We ran PET-MAD-S 1.6 (machine-learned potential) on rock-salt zirconium mononitride [Fm-3m] (+3% equibiaxial strain in (001), other strain components zero) (remark: without LO-TO splitting) and found that its highest Γ-point phonon frequency is 470 cm^-1. Experimentally, unstrained WS2 (P63/mmc) has a highest zone-centre phonon of 438.3 cm⁻¹ (powder, 300 K, infrared reflectance). When 2H-WS2 [P63/mmc] (+3% biaxial strain in the (0001) plane, other dimensions held) is calculated with GFN1-xTB (tight binding) (remark: without LO-TO splitting), the highest Γ-point phonon frequency is 430 cm^-1. Experimentally, unstrained ZnTe (zinc blende, F-43m) has a highest zone-centre phonon of 177 cm⁻¹ (single crystal, 300 K, off-resonance Raman). We ran DFT (PBE) on sphalerite zinc telluride (under biaxial strain of +1% in the (001) plane) (remark: without LO-TO splitting) and found that its highest Γ-point phonon frequency is 165 cm^-1. We ran PET-OMat-S (machine-learned potential) on HfZr<sub>2</sub>Nb<sub>2</sub>N<sub>5</sub> [Immm] (remark: without LO-TO splitting) and found that its highest Γ-point phonon frequency is 532 cm^-1.